First-principles data

formula & symmetry & case & functional & remark & result & observed \\
\hline
Ag5Pt7 (001) & C2/m, No. 12 & 20.6 Å film & HSE06 & - & WF 5.20 eV & - \\
hafnium tritelluride (HfTe3) & P2_1/m, No. 11 & point defect Na_Hf, 1 in 8 & r2SCAN+rVV10 & - & electronic DOS in a window of about ±0.4 eV centered on the Fermi energy 0.338 states/eV per atom & - \\
D03 Fe3Ge & - & point defect Si_Ge, 1 in 8 & PBEsol & doubtful & M_tot per cell 40.74 Bohr magnetons & - \\
MgSiPAs (010) & Cc, No. 9 & 4.1 Å film & r2SCAN & - & electron affinity χ 4.21 eV & - \\
AlGa2BAs4 (11-20) & R3m, No. 160 & 3.9 Å film & r2SCAN & - & electron affinity χ 3.73 eV & - \\
Ca2Al2O5 & Ima2 & In substituting for Ca, 1 in 8 & HSE06 & - & calculated widest DOS gap near the Fermi level EF 2.472 eV; calculated electronic gap between occupied and empty levels 1.091 eV; M_tot per cell 1 Bohr magnetons; maximum site-projected spin moment 0.266 Bohr magnetons & - \\
ZrHg3Se2Cl6 & P2_1/c, No. 14 & point defect Ga_Hg (site 1 of 2), 8.33% Ga & LDA & doubtful: the moment doesn't fit the electron count, so bands are partly filled on this k-mesh & calculated widest DOS gap near the Fermi level EF 1.774 eV; calculated electronic gap between occupied and empty levels 0.000 eV & - \\
InPd7Sb2 & I4/mmm, No. 139 & - & r2SCAN & - & cell parameter a 4.039 Å; c-axis lattice parameter 21.96 Å & - \\
Al & P4132 & (001) surface, 6.9 Å film & r2SCAN & - & electronic DOS in a window of about ±0.2 eV centered on the Fermi energy 0.422 states/eV per atom & - \\
Al5NiFe4 (110) & P4/mmm, No. 123 & 6.1 Å film & HSE06 & doubtful & near-EF spin polarization 18.31 % & - \\
14H-PbI2 & P3m1 & sheet, 3 layers & HSE06 & - & calculated smallest direct gap 3.097 eV & PbI2 (R-3m): band gap = 2.98 eV (film, 1 layer, scanning tunnelling spectroscopy) \\
lanthanum titanium trioxide (LaTiO3) & C2/m, No. 12 & (001) face, 17.5 Å film & r2SCAN & - & VBM depth below vacuum 2.62 eV & - \\
Nb3B2 & P4/mbm & (101) surface, 5.8 Å film & r2SCAN+SOC & doubtful: it includes the strain energy of another functional's geometry & specific surface energy 3.46 J m-2 & - \\
β1-AlCu3 & Fm-3m, No. 225 & point defect Sb_Al, 1 in 8 & PBEsol & - & electronic DOS in a window of about ±0.4 eV centered on the Fermi energy 0.272 states/eV per atom & - \\
Sn4AgPt3La2 & P-4m2, No. 115 & point defect V_La^{×}, 30-atom cell & r2SCAN & - & electronic DOS in a window of about ±0.4 eV centered on the Fermi energy 0.458 states/eV per atom & - \\
Hg2Mg3Se5 (100) & I-4m2, No. 119 & 4.3 Å film & r2SCAN+rVV10 & - & specific surface energy 0.41 J m-2 & - \\
Mn2Ge & I4/mmm, No. 139 & - & HSE06 & doubtful: the cells may be in different spin or electronic states, so their differences needn't come from the stated change & electronic DOS in a window of about ±0.2 eV centered on the Fermi energy 0.396 states/eV per atom; near-EF spin polarization -23.23 %; maximum site-projected spin moment 3.764 Bohr magnetons & - \\
Cd8S3Se3Te2 & Pm, No. 6 & point defect S_Te^{×} (site 2 of 2), 32-atom cell & HSE06 & - & mean radial shift ⟨Δr⟩ of the defect's first neighbours (negative if inward) -0.218 Å; maximum atomic displacement in the host lattice 0.233 Å & - \\
In6As5Sb & P-4m2 & - & PET-OMat-S+D3(BJ) (machine-learned potential) & - & second-order elastic constant C44 31.96 GPa; Poisson's ratio νH in the Hill approximation 0.302; Vickers hardness (empirical model) 3.517 GPa & - \\
PtPd2Ni5Si4 & Pm & As substituting for Si (next to 5 Ni, 2 Pd and 2 Pt), 1 in 8 & r2SCAN & - & electronic DOS in a window of about ±0.4 eV centered on the Fermi energy 0.234 states/eV per atom & - \\
AuAg2Ca3PSb2 & Amm2, No. 38 & - & r2SCAN & - & heat of formation -0.80 eV atom⁻¹ & - \\
CrInO3 & Pnma, No. 62 & - & r2SCAN+rVV10 & not the ground state & maximum site-projected spin moment 2.560 Bohr magnetons & ordered moment = 2.5 μB (for Cr, at 1.5 K, by neutron diffraction, on a polycrystal) \\
Ni2Mn (001) & I4_1/amd, No. 141 & 5.4 Å film & r2SCAN & - & net magnetization 1.79 μ_B/atom & - \\
SnPbK2As2 (11-20) & P3m1, No. 156 & 8.4 Å film & rev-vdW-DF2 & - & VBM depth below vacuum 3.40 eV & - \\